Calculations on orthorhombic GaAl2Rh3Th3 in Amm2 with PET-MAD-S 1.6 (machine-learned potential) yield a B0 of 110 GPa.
Calculations on a 2D sheet of rhombohedral gallium monosulfide in R-3m (number of layers: 3) with HSE06@PBE yield a computed Eg (direct) of 2.636 eV. In experiments on GaS (3-layer polytype, R-3m), the band gap is 2.55 eV (film, room-temperature photoluminescence).
With DFT (PBEsol), we obtain for the (1 0 0) facet of orthorhombic TiNb in Cmmm (6.4 Å slab) a mean distance to the closest neighbouring atom of 2.732 Å, a vertical distance between the film's topmost and bottommost nuclei of 4.635 Å and a separation of the closest pair of atoms of 2.724 Å.
Calculations on the (0 0 1) facet of rutile ruthenia (7.7 Å slab) with WC yield a computed bandgap of 0.00 eV. Measurements on bulk RuO2 (P42/mnm) find a band gap of 0 eV (a metal, no gap).
Calculations on tetragonal W3Nb5C8 in I4/mmm with PET-OMat-S (machine-learned potential) yield a cell volume per atom of 11.1 Å³ per atom.
Calculations on neutral antisite Cu on the Ni sublattice (Cu_Ni) in trigonal AlCuNi in P3m1 (27 atoms per supercell) with DFT (PBEsol) yield a density of states within about 0.4 eV of the Fermi energy of 0.542 states/eV per atom.
Calculations on Al-site Sn (Sn_Al) (site 3 of 4) in monoclinic Al4InSb5 in Cm (1 in every 12 substituted) with DFT (PBEsol) (remark: doubtful) yield an energy of substitution of 0.83 eV.
Calculations on neutral antisite Sc on the Al sublattice (Sc_Al) in monoclinic AlCu2ScO4 in C2/m (relative to the pure elements, supercell of 32 atoms) with DFT (PBE) (remark: doubtful: it includes the strain energy of another functional's geometry) yield a ΔEf of -1.20 eV.
Calculations on wurtzite CdO in P63mc with DFT (PBEsol) yield a cell volume per atom of 16.3 Å³ per atom. Experiment gives CdO (Fm-3m) a volume of 12.94 Å³/atom (diffraction).
Calculations on the (1 1 1) facet of cubic Cu3Co in Pm-3m (8.2 Å slab) with PW91 yield a magnetic moment of 0.33 μB per atom.
With PW91, we obtain for the (010) surface of IrPtSi2 in P21/m (5.3 Å film) a density of states within about 0.2 eV of the Fermi energy of 0.440 states/eV per atom.
Calculations on HgZn3S4 in Cm with DFT (PBEsol) yield a cell volume per atom of 20.7 Å³ per atom.
With DFT-LDA, we obtain for tetragonal V2CN in P4/mmm an E_form of -1.02 eV atom⁻¹.
With DFT (PBE), we obtain for a neutral N interstitial defect (N_i) in trigonal NiCo2Si6 in P-3m1 (36 atoms per supercell) a maximum host-atom displacement of 0.326 Å.
Calculations on the (11-20) facet of trigonal ZnHgSeTe in P3m1 (6.5 Å slab) with vdW-DF-cx (remark: doubtful: it includes the strain energy of another functional's geometry) yield a surface energy γ of 0.32 J m⁻².
With DFT (PBE), we obtain for the (0 0 1) facet of orthorhombic MoWNb in Cmcm (4.6 Å slab) a density of states within about 0.2 eV of the Fermi energy of 1.139 states/eV per atom.